At the PET-OMat-S (machine-learned potential) level, ZrSi<sub>2</sub>GeO<sub>8</sub> [P-1] (12 GPa) shows an atomic volume of 9.1 Å^3/atom.
According to PBE, CdAs<sub>2</sub>O<sub>6</sub> [P-31m] has an atomic volume of 11.7 Å^3/atom. In experiments on it, the volume is 10.91 Å³/atom (293 K, diffraction).